Computed values

* TiBr2 (P63/mmc, hexagonal): HSE06 hybrid DFT theoretical energy gap 1.59 eV
* Ni4GeTe2 (R-3m, rhombohedral): GGA-PBEsol E_f -0.27 eV/atom
* TlF3 (R-3c): r2SCAN meta-GGA V/N 15.7 Å³/atom; vs expt.: TlF3 (Pnma): volume = 12.25 Å³/atom (diffraction)
* RhPdIn2 (Fm-3m): r2SCAN+rVV10 magnetization M 0.00 Bohr magnetons per atom
* AlSi8As (R3m, rhombohedral): r2SCAN+rVV10 r2SCAN phonon thermal conductivity in the a direction at 300 K from Boltzmann transport theory 70.86 W/m·K, b-axis lattice thermal conductivity at 300 K from the Boltzmann transport equation with r2SCAN 70.86 W/m·K, c-axis lattice thermal conductivity at 300 K from the Boltzmann transport equation with r2SCAN 28.94 W/m·K, Λ_50 at 300 K (phonon BTE, r2SCAN) 172.9 nm, κ_L (avg., isotopically pure, 300 K, r2SCAN-BTE) 59.22 W/m·K, four-phonon scattering fraction for heat-carrying modes at 300 K from the Boltzmann transport equation with r2SCAN 8.0 %
* Cs8Ag (I4/m): r2SCAN meta-GGA V/N 102.2 Å³/atom
* AgMgGaSe3 (Cm, monoclinic): HSEsol E_f -0.82 eV/atom
* Sr2HfNbO6 (P21/c, monoclinic): r2SCAN+rVV10 density 6.79 g/cm^3, energy relative to competing phases 40 meV/atom, energy of cohesion 6.84 eV/atom, total density of states (TDOS) at E_F 0.21 per eV per atom
* Sr3WO6 (I41/a, tetragonal): r2SCAN+U E_f -2.98 eV/atom
* ZrNbC2 (P-3m1): r2SCAN meta-GGA V/N 12.1 Å³/atom
* BeAl2SiS6 (Cmc21, orthorhombic): r2SCAN with the gap of HSE06, with independent particles highest principal refractive index n_max (λ → ∞) 2.48, effective single-oscillator energy 6.5 eV
* TlPb2Br5 (I4/mcm), (001) surface: r2SCAN+rVV10 surface energy γ 0.21 J/m²